Computed values

crystal, symmetry, system, theory, remark, result, experimental value
Bi₂Sb₂Te₃Se₃, -, nanosheet, PBE, -, valence band maximum below the vacuum level 5.32 eV, -
tungstia (WO₃), P4̄2₁m, -, r²SCAN, -, calculated bandgap 1.53 eV, WO3 (P21/c): band gap = 2.8 eV (approximate)
AlIn₂As₂Sb, P3m1, -2.4% isotropic strain within the (0001) plane, PBEsol, -, strain-induced change in total energy 11.77 meV per atom; average in-plane stress (tensile positive) -2.841 GPa, -
cubic antiperovskite ZnNi₃N, -, cell parameters taken from Mn₃ZnN, PBE, -, magnetization M 0.00 μB per atom, -
lead zirconate titanate 50/50 (Pb₂ZrTiO₆), P4mm, -3% isotropic strain within the (001) plane, HSE06, "doubtful: the step to a band edge, which was taken from another method's bands, may not hold here", calculated bandgap 3.78 eV, -
Cu2InAlO4, P-3m1, -0.8% biaxial strain in the (0001) plane, r²SCAN, -, calculated bandgap 1.01 eV, -
TiYAl2O6, P-3m1, -, PBE, -, calculated bandgap 0.00 eV, -
InCuGeS₄, I4̄, -, PBEsol, -, hole effective mass mh* harmonically averaged over directions 0.479 m_0, -
Fe₆TeSe₅, R3, under an applied pressure of 2 GPa, PBE, -, atomic volume 17.2 Å3/atom, -
NbSnTiSe₆, Cm, -, PBE+D3(BJ), -, unit-cell parameter a 19.36 Å; lattice parameter b 3.565 Å; unit-cell edge length c 5.866 Å; mass density 6.017 g/cc; mean nearest-neighbor separation 2.587 Å; interaxial angle β in the conventional cell 91.03 degrees, -
MoBaS₄, I4₁/a, -, PBEsol, -, hole effective mass mh* harmonically averaged over directions 1.070 m_0, -
TaPO, P21/c, -, SCAN, doubtful: it includes the strain energy of another functional's geometry, formation energy from the elements -1.49 eV atom⁻¹, -
1T-hafnium(IV) selenide, -, -, GW (G0W0 from PBE), -, calculated lowest direct bandgap 2.378 eV, "smallest direct gap = 2.02 eV (1T, reflectivity)"
bismuth(III) bromide (BiBr₃), P6₃22, -4.5% isotropic strain within the (0001) plane, rev-vdW-DF2, -, hole effective mass mh* harmonically averaged over directions 3.538 m_0; strain-induced change in total energy 17.10 meV per atom; average in-plane stress (tensile positive) -1.930 GPa, -
lutetium orthotantalate (LuTaO₄), I4̄m2, -, vdW-DF2, -, hole effective mass mh* harmonically averaged over directions 2.872 m_0, -
FeNi3B4, Pm, +5.4% shear strain between [010] and [001], r²SCAN, -, density of states at the Fermi level 0.351 states/eV per atom; spin polarization near the Fermi level -20.40 %; highest spin magnetic moment among all atomic sites 1.639 Bohr magnetons, -